First-principles data

1. La₄Ti₃O₁₂ (lanthanum titanium oxide) (R-3, No. 148): r2SCAN with independent particles and HSE06's gap, at long wavelengths long-wave birefringence by independent particles 0.119, long-wave refractive index by independent particles 2.24
2. ordered AlSe₀.₅S₀.₅ (P3m1, No. 156): r2SCAN with independent particles and HSE06's gap, at long wavelengths long-wave birefringence by independent particles 0.194, long-wave refractive index by independent particles 2.89
3. SrCu₂O₂ (strontium copper oxide) (I4₁/amd, No. 141): r2SCAN+rVV10 with independent particles and HSE06's gap, at long wavelengths long-wave birefringence by independent particles 0.057, long-wave refractive index by independent particles 2.24
4. TbVO₃ (terbium vanadium oxide) (Pnma, No. 62): r2SCAN+U with independent particles and r2SCAN+U's gap, at long wavelengths long-wave birefringence by independent particles 0.191, long-wave refractive index by independent particles 2.34
5. 3R-CuLaO₂: r2SCAN with independent particles and HSE06's gap, at long wavelengths long-wave birefringence by independent particles 0.122, long-wave refractive index by independent particles 2.04
6. CrLaOTe₂ (Pnma, No. 62): an independent-particle absorption spectrum (r2SCAN, shifted to HSE06's gap) long-wave birefringence by independent particles 0.538, spread of the onset of absorption between polarisations 0.07 eV, long-wave refractive index by independent particles 3.42, electronic permittivity by independent particles 11.73, limiting solar efficiency of a film 50 nm thick 10.4 %, calculated height of the onset of absorption above the band gap 0.67 eV
7. CrLaO₄Cl (C2/m, No. 12): r2SCAN+U with independent particles and r2SCAN+U's gap, at long wavelengths long-wave birefringence by independent particles 0.182, long-wave refractive index by independent particles 2.14
8. Ga2Te5 (C2/m): r2SCAN with independent particles and HSE06's gap, at long wavelengths long-wave birefringence by independent particles 0.924, long-wave refractive index by independent particles 3.73
9. Cu₂CaSiTe₃S (Cm, No. 8): r2SCAN with independent particles and HSE06's gap, at long wavelengths long-wave birefringence by independent particles 0.074, long-wave refractive index by independent particles 2.80
10. KTaOBr4 (C2): r2SCAN with independent particles and HSE06's gap, at long wavelengths long-wave birefringence by independent particles 0.141, long-wave refractive index by independent particles 2.00
11. Cd4BeSe5 (I-4): r2SCAN with independent particles and G0W0's gap, at long wavelengths long-wave birefringence by independent particles 0.011, long-wave refractive index by independent particles 2.42
12. BaCuV₂O₇ (barium copper vanadium oxide) (Pnma, No. 62): r2SCAN+U with independent particles and r2SCAN+U's gap, at long wavelengths long-wave birefringence by independent particles 0.141, long-wave refractive index by independent particles 2.16
13. double perovskite Sr2AlTaO6 (Fm-3m): r2SCAN with independent particles and HSE06's gap, at long wavelengths long-wave birefringence by independent particles 0.000, long-wave refractive index by independent particles 1.97
14. wurtzite-stannite Cu2ZnGeS4 (Pmn21): r2SCAN+rVV10 with independent particles and HSE06's gap, at long wavelengths long-wave birefringence by independent particles 0.112, long-wave refractive index by independent particles 2.64 [experiment: Cu2ZnGeS4 (I-4): refractive index = 2.65 (at 886 nm, variable-angle spectroscopic ellipsometry)]
15. LiBiSi2O6 (C2/c): r2SCAN with independent particles and HSE06's gap, at long wavelengths long-wave birefringence by independent particles 0.078, long-wave refractive index by independent particles 1.83
16. MgGa2GeN4 (Pmn21): r2SCAN with independent particles and G0W0's gap, at long wavelengths long-wave birefringence by independent particles 0.015, long-wave refractive index by independent particles 2.13
17. Ba2InSbSe5 (Cmc21): r2SCAN+rVV10 with independent particles and HSE06's gap, at long wavelengths long-wave birefringence by independent particles 0.244, long-wave refractive index by independent particles 2.80
18. ferrous pseudobrookite (iron dititanate): r2SCAN+U with independent particles and r2SCAN+U's gap, at long wavelengths long-wave birefringence by independent particles 0.154, long-wave refractive index by independent particles 2.34
19. BiLiSiO₄ (Pnma, No. 62): r2SCAN with independent particles and HSE06's gap, at long wavelengths long-wave birefringence by independent particles 0.051, long-wave refractive index by independent particles 1.95
20. Hf₂ZrN₄ (hafnium zirconium nitride) (Pnma, No. 62): r2SCAN with independent particles and HSE06's gap, at long wavelengths long-wave birefringence by independent particles 0.134, long-wave refractive index by independent particles 2.88
21. chalcopyrite copper aluminum diselenide (I-42d, No. 122): r2SCAN with independent particles and HSE06's gap, at long wavelengths long-wave birefringence by independent particles 0.018, long-wave refractive index by independent particles 2.50 [experiment: refractive index = 2.6 (chalcopyrite)]
22. RbMo₃Br₇ (rubidium molybdenum bromide) (Cc, No. 9): r2SCAN+U+rVV10 with independent particles and r2SCAN+U+rVV10's gap, at long wavelengths long-wave birefringence by independent particles 0.033, long-wave refractive index by independent particles 2.37
23. Tl₃SbBr₆ (P2₁/c, No. 14): r2SCAN with independent particles and HSE06's gap, at long wavelengths long-wave birefringence by independent particles 0.094, long-wave refractive index by independent particles 2.29
24. ordered Ga₀.₅Al₀.₅N (Pna2₁, No. 33): r2SCAN+rVV10 with independent particles and HSE06's gap, at long wavelengths long-wave birefringence by independent particles 0.031, long-wave refractive index by independent particles 2.11
25. silicon diarsenide (SiAs₂) (Pnma, No. 62): r2SCAN+D4 with independent particles and HSE06's gap, at long wavelengths long-wave birefringence by independent particles 0.266, long-wave refractive index by independent particles 3.17
26. InCuTeS (I2₁2₁2₁, No. 24): r2SCAN with independent particles and HSE06's gap, at long wavelengths long-wave birefringence by independent particles 0.079, long-wave refractive index by independent particles 2.97
27. In₂Se₅ (indium selenide) (C2/m, No. 12): r2SCAN with independent particles and HSE06's gap, at long wavelengths long-wave birefringence by independent particles 0.817, long-wave refractive index by independent particles 3.25
28. Ba₂ZnAs₂ (barium zinc arsenide) (Ibam, No. 72): r2SCAN with independent particles and HSE06's gap, at long wavelengths long-wave birefringence by independent particles 0.210, long-wave refractive index by independent particles 3.01
29. Zn₂NiTa₂O₈ (zinc nickel tantalum oxide) (C2/c, No. 15): r2SCAN with independent particles and HSE06's gap, at long wavelengths long-wave birefringence by independent particles 0.030, long-wave refractive index by independent particles 2.02